| Compound | Symmetry | Case | Functional | Result | lab value |
|---|---|---|---|---|---|
| tetragonal NbAs | I41md, tetragonal | on the lattice of NbP | PET-OMAD-S (machine-learned potential) | C44 84.06 GPa; ν_H 0.338; longitudinal sound velocity v_l (polycrystalline) 6.455 km/s; isotropic aggregate V_S 3.192 km/s; Debye characteristic temperature from elastic data 427.2 K | unstrained NbAs (Weyl semimetal phase, I41md): Debye temperature 450 K (single crystal, calorimetric, thermal relaxation calorimetry) |
| orthorhombic FeCo | Cmmm, orthorhombic | - | GGA-PBEsol | crystallographic density D_x 8.761 g/cm3; ⟨d_NN⟩ 2.410 Å; lattice parameter a 2.779 Å; lattice parameter b 3.975 Å; length of lattice vector c 3.939 Å; shortest Co nearest-neighbor distance 2.410 Å | FeCo (phase not stated): density 8.3 g/cm³ (Permendur, nominal 50% Co) |
| Bi3AlO6 | R3 | - | GGA-PBEsol | theoretical band gap E_g 2.2 eV | - |
| W2MoReS8 | P3m1 | - | PBE+D3(BJ) | formation energy from the elements -0.8 eV per atom | - |